Simulation summary

Within HSE, a (100)-oriented surface of Al5P3Sb2 [Imm2] (6.1 Å thin film) is found to have a calculated Eg^dir of 0.826 eV.

The (11-20) surface of Zn5Se3Te2 [R3m] (8.2 Å film) was studied in HSE, where its calculated Eg^dir equals 2.644 eV.

A (11-20)-oriented surface of potassium bisulfide [R3m] (7.4 Å thin film) was studied in HSE, where its calculated Eg^dir equals 3.953 eV.

The (11-20) surface of BaCa2Br6 [P-31m] (14.7 Å film) was studied in r²SCAN, where its calculated Eg^dir equals 5.084 eV.

In the lab, Bi0.5Y0.5VO4 (alloy, I41/amd) shows a band gap of 2.7 eV (diffuse reflectance onset). Within r²SCAN, YBiV2O8 [I-4m2] is found to have a calculated Eg^dir of 3.398 eV.

A (010)-oriented surface of Ge2STe [P21/m] (8.0 Å thin film) was studied in DFT-LDA, where its calculated Eg^dir equals 0.679 eV.

A (100)-oriented surface of MgGaAs [C2] (11.1 Å thin film) was studied in GGA-PBEsol (remark: doubtful: the gap is so narrow that the bands may be crossed or inverted), where its calculated Eg^dir equals 0.223 eV.

Within HSE, a (100)-oriented surface of Pb5Se2Te3 [Immm] (6.7 Å thin film) (remark: doubtful: the cells may differ in a second way, such as a distortion that only some of them made, so their differences needn't come from the stated change) is found to have a calculated Eg^dir of 0.837 eV.

Within r²SCAN+D3(BJ), a 2D sheet of Hf2ZrS4Se2 [Cm] (1L nanosheet) is found to have a calculated Eg^dir of 1.287 eV.

Within r²SCAN+rVV10, Tl2HgSe2 [Pbam] is found to have a calculated Eg^dir of 1.150 eV.

A (11-20)-oriented surface of MgCd4Te5 [R3m] (9.2 Å thin film) was studied in PBEsol+D3, where its calculated Eg^dir equals 1.728 eV.

Within HSE, a (100)-oriented surface of lithium hexafluoroplatinate(IV) [P42/mnm] (4.6 Å thin film) is found to have a calculated Eg^dir of 2.706 eV.